Formula & Space group & System & Method & Remark & Result & measured \\
\hline
GeBiSbTe4 & - & freestanding sheet, in-plane εxx = εyy = +1.2% & r²SCAN & doubtful & electron affinity χ 4.99 eV & - \\
CdSnMg2O4 & Pmm2 & - & r²SCAN & - & hole effective mass (harmonic mean over directions) 2.210 mₑ & - \\
PdAuIn4 & P4/mmm, No. 123 & - & r²SCAN & - & volume 22.7 Å3/atom & - \\
MnFe2Pt2Pd & P4/mmm, No. 123 & - & PET-OMat-S (machine-learned potential) & - & VRH shear modulus G 69.76 GPa; isotropic Young's modulus in the Voigt–Reuss–Hill (VRH) scheme 183.1 GPa; second-order elastic constant C11 271.4 GPa; second-order elastic constant C12 71.20 GPa; second-order elastic constant C13 136.7 GPa; second-order elastic constant C33 236.8 GPa & - \\
C17Fe5PdO16 & P-1 & - & HSE06+D3 & - & ρ 2.418 g/cm³; average nearest-neighbor distance 1.264 angstrom; unit cell dimension a 9.077 angstrom; unit-cell edge length b 9.358 angstrom; c 15.20 angstrom; average Pd-site bond length (3 nearest neighbors) 2.041 angstrom & - \\
Ga2AlN3 & P3m1, No. 156 & (0001)-plane biaxial strain: +1% & PBE0 & - & theoretical band gap Eg 4.45 eV & Ga2AlN3 (alloy, P63mc): band gap = 4.09 eV (film, photoluminescence peak) \\
Sc4P2SbAsO16 & Immm & +1.2% uniaxial strain along [010] & r²SCAN & - & threshold energy for strong absorption (10 per micrometer) 5.044 eV; reflectance R at λ = 589 nm 12.63 %; refractive index at 589 nm 2.103; imaginary refractive index (589 nm) 0.004; refractive index at 193 nm 2.260; imaginary refractive index (193 nm) 0.939 & - \\
LaInGeN2O2 & P3m1, No. 156 & - & HSE06 & - & E_form -0.97 eV per atom & - \\
Y4Pt3Ga & Pmm2 & +2% biaxial strain in the (001) plane, other dimensions held & LDA & - & theoretical band gap Eg 0.00 eV & - \\
C2F3N & Cmc21, No. 36 & at a pressure of 3 GPa & mBEEF & doubtful & hole effective mass (harmonic mean over directions) 6.581 mₑ & - \\
VCo2 & Fd-3m, No. 227 & - & PBEsol & - & volume 11.0 Å3/atom & - \\
Hg3GeO4 & P1, No. 1 & (100)-plane biaxial strain: +0.75% & rev-vdW-DF2 & - & energy difference ΔE with respect to the unstrained lattice 0.393 meV/atom; avg. in-plane stress (+ = tension) 0.666 GPa & - \\